trigonal Y3GaAlSi4 [P3m1] / r²SCAN with the coupling to phonons / r2SCAN Sommerfeld coefficient: 16.35 mJ/(mol K²)
orthorhombic RbNa2CuCl4 [Cmcm] / DFT (r2SCAN) / magnetic moment per atom: 0.00 μB/atom
BaCa(CO3)2 [R-3] / DFT-PBEsol / heat of formation: -2.33 eV atom⁻¹
monoclinic Te2S [C2] / DFT (r2SCAN) / largest principal effective mass of holes: 1.86 mₑ / energy separation between the highest and second-highest valence bands at the VBM k-point: 1.09 eV / smallest splitting between the lowest and next conduction bands near the conduction band minimum: 0.41 eV / minimum energy spacing between the highest and second-highest valence bands near the band edge: 0.24 eV / Nv*K* (holes): 12.0
rhombohedral In2Se3 (diindium triselenide) [R3m] / DFT (r2SCAN) / heat of formation: -0.69 eV atom⁻¹; vs experiment: formation enthalpy -275.8 kJ/mol (recommended value from an assessment of experiments)
orthorhombic perovskite sodium uranate(V) / DFT (r2SCAN) / heat of formation: -3.14 eV atom⁻¹; vs experiment: formation enthalpy -1496 kJ/mol (298.15 K, solution calorimetry)
hexagonal Sc2H2S [P63/mmc] / phonons alone in r²SCAN, at 300 K / mean free path of conduction electrons at room temperature with the r2SCAN meta-GGA: 10.2 nm
hexagonal LaRh3Al2 [P6/mmm] / DFT-PBE / heat of formation: -0.89 eV atom⁻¹
monoclinic CsNbSeBr4 [C2] / DFT (r2SCAN) / calculated bandgap: 1.90 eV
RbK2Se3 [Amm2] / r²SCAN+rVV10 / ρ: 3.14 g/cc / E_compound − E_competing phases: 5 meV atom⁻¹ / atomization energy per atom: 2.90 eV atom⁻¹
BaPbTi2O6 [I4mm], wavelength: 1550 / crystal optics for second-harmonic generation (r²SCAN's bands, shifted to HSE06's gap) / walk-off angle ρ for the best phase-matched direction at 1550 nm: 2.6 degrees / Δn(1550 nm): 0.097 / shortest phase-matching SHG output wavelength: 434 nm
cubic LaPdH3 [Pm-3m] / PBEsol with the coupling to phonons / Sommerfeld constant γ: 4.98 mJ/(mol K²)